[the single-layer tool (HSE06, on r²SCAN+rVV10's structure)] Mg4GeBiI [P-3m1]: band gap E_g of an isolated single layer at the HSE06 level = 0.87 eV
[r2SCAN] Pb2CdS2F2 [P42/nmc, No. 137]: calculated smallest direct gap = 2.55 eV
[r2SCAN] Mg2Cu3Ga(11-23) surface [R-3m, No. 166]: WF = 4.16 eV
[LDA against the same mixture relaxed again] Mn2InN [P63/mmc, No. 194], compare: mixture: formation energy with respect to competing phases (LDA) = -14 meV per atom
[r2SCAN] CsAl2Hf2F15 [C2]: E_f = -3.87 eV/atom
[r2SCAN] Fe3Co2Si5 [P212121, No. 19]: largest site-resolved magnetic moment = 1.18 μB, magnetic polarization J = 0.35 T, magnitude of the spin polarization at the Fermi level = 39 %, FM stabilisation energy against the most favourable competing order = 5 meV per magnetic atom [lab value: Co0.4Fe0.6Si (alloy, P213): saturation moment per atom 0.105 μB]
[r2SCAN] Al2SnS4 [I422]: calculated smallest direct gap = 2.36 eV
[r2SCAN] CsPd4Te2 [Cmmm, No. 65]: density ρ = 7.59 g cm⁻³, energy above the convex hull of competing phases = 25 meV per atom, atomization energy per atom = 3.58 eV/atom, density of states at the Fermi energy = 0.47 per eV per atom
[RPBE] Mg9PtAu8Sn5Ge4(100) surface [I-4m2, No. 119]: RPBE ΔE_ads(*H) = 0.02 eV, RPBE ΔE_ads(*S) = -0.93 eV, DFT-RPBE ΔΔE_ads(H − S) = 0.95 eV
[r2SCAN] RuBe2 [P-62m, No. 189]: net magnetization = 0.00 μ_B/atom
[r2SCAN] Ag2Cd2P3S9(0001) surface [R32, No. 155]: valence band maximum below the vacuum level = 6.33 eV
[HSE06] Ba5Ru4O15 [R-3m, No. 166]: calculated band gap = 1.77 eV
[NEVPT2] Mg2ZnO3 [P-3m1, No. 164]: d–d excitation energy to the ³T_2(F) state of nickel(II) = 1.14 eV, E(³T_1(F)) of Ni²⁺ = 1.91 eV, Ni²⁺ ³A_2 → ³T_1(P) transition energy = 3.46 eV
[HSE06] TlLaGe2O6 [C2/c]: calculated smallest direct gap = 4.98 eV
[r2SCAN] Sc9Mg3B12F2 [P31m, No. 157]: largest site-resolved magnetic moment = 0.06 μB, magnetic polarization J = 0.02 T, magnitude of the spin polarization at the Fermi level = 0.00 %
[HSE06] CdBe3Se4 [I-42m, No. 121]: calculated smallest direct gap = 3.53 eV
[r2SCAN] TaWMo [P4/nmm, No. 129]: atomic volume = 16.4 Å³ per atom
[HSE06] Nd8BiO4(AsO4)7 [P1, No. 1] (remark: 4f levels left out): calculated band gap = 4.14 eV
[r²SCAN+U] Na3Dy4Cu24AuO32 [Im-3, No. 204]: shear modulus of elasticity = 51 GPa, Young's modulus E = 139 GPa
[r²SCAN+rVV10] KAlTe2 [I4/mcm]: bulk modulus B = 24 GPa
[r2SCAN] Ba7ThTa15MoO48 [P3, No. 143] (remark: the magnetic order is undecided): largest site-resolved magnetic moment = 1.63 μB, magnetic polarization J = 0.03 T, FM stabilisation energy against the most favourable competing order = 0.0 meV per magnetic atom
[r2SCAN] Ba6Sn5O16 [I4/mmm, No. 139]: density ρ = 7.00 g cm⁻³, energy above the convex hull of competing phases = 0 meV per atom, atomization energy per atom = 5.24 eV/atom
[r2SCAN] YbAgGa2 [Pnma], (210) surface (remark: on (210), nearest to Ag and Ga): activation barrier E_a for H2(ads) dissociation calculated with the r2SCAN functional = 0.56 eV, kinetic barrier to dissociative adsorption of H2 gas with the r2SCAN meta-GGA = 0.38 eV, r2SCAN dissociative adsorption energy of H2 (adjacent fragments) = -0.45 eV, DFT-r2SCAN transition-state energy for bond cleavage in H2 = 0.38 eV
[r2SCAN] Sr4GeSe2 [I-42d, No. 122]: atomic volume = 31.2 Å³ per atom
[r2SCAN] Zn2BeS3 [Cmc21, No. 36]: atomic volume = 17.8 Å³ per atom
[r²SCAN+rVV10] Cs6Ga4W3Mo3Te14 [Cm]: E_f = -0.66 eV/atom
[r²SCAN+rVV10] Rb6Mg5Br2Cl14 [I4mm, No. 107]: self-trapping energy of the hole polaron = 0.27 eV, self-trapped hole level depth = 1.45 eV
[r2SCAN] TiVW2C4 [R-3m]: bulk modulus B = 332 GPa
[r²SCAN+rVV10] HgCd3 [P-3m1]: net magnetization = 0.00 μ_B/atom
[r2SCAN] Pa2N3F [P42/mcm, No. 132]: calculated band gap = 1.70 eV
[r2SCAN] Sr5In [Pnma, No. 62]: shear modulus of elasticity = 9 GPa, Young's modulus E = 21 GPa
[HSE06 (on a learned potential's structures, which DFT didn't relax again where its forces were small, with any size correction from that potential's own relaxations, and in HSE06's lattice)] Ga2SnO4 [Ama2, No. 40]: HSE06-calculated migration energy E_m of Cu_i along the easiest route = 0.68 eV